First-principles data

| compound | symmetry | case | functional | calculated direct band gap [eV] | measured |
|---|---|---|---|---|---|
| Ti2PdTe3Se3 | R3 | - | HSE06 | 0.846 | - |
| ScS2 | C2/m | - | DD-RSH-CAM | 2.898 | - |
| Al3PAsSb | C222 | -3% axial strain along [010] at fixed cross-section | B3PW91 | 2.194 | - |
| Cs2TiCl4Br2 | C2/m | - | DD-RSH-CAM+SOC | 4.853 | - |
| Li4GaBr5 | I4/m | - | r2SCAN | 2.988 | - |
| NaAsTe2 | R-3m | - | mBEEF | 1.330 | - |
| CdHgZn2Se4 | Cm | uniaxial [100] strain of -2% | B1WC | 1.148 | - |
| Tl3SeCl | C2/m | - | HISS+SOC | 1.388 | - |
| Sr2AgAs | Fm-3m | constrained to the Ba2AgAs lattice | HSE06 | 0.213 | - |
| AlSiP | P3m1 | -4.5% axial strain along [0001] at fixed cross-section | r2SCAN | 1.879 | - |
| Mg2GeS4 | I-42m | - | HSE06 | 4.310 | - |
| ScLiO2 | P63/mmc | - | r²SCAN+D3(BJ)-ATM | 4.381 | - |
| palmierite-type Sr3V2O8 | - | (10-10) in-plane biaxial strain of -1.5% | r²SCAN+SOC | 4.267 | unstrained Sr3V2O8 (R-3m): band gap = 3.45 eV (powder, 295 K, UV-visible diffuse reflectance) |
| Sr2Mg3O5 | Immm | +1.6% axial strain along [001] at fixed cross-section | r2SCAN | 2.433 | - |
| MgCdSeS | Pmm2 | (001) in-plane biaxial strain of -2.25% | HLE17 | 1.619 | - |
| CuAlSi2O6 | R32 | - | optB86b-vdW | 1.323 | - |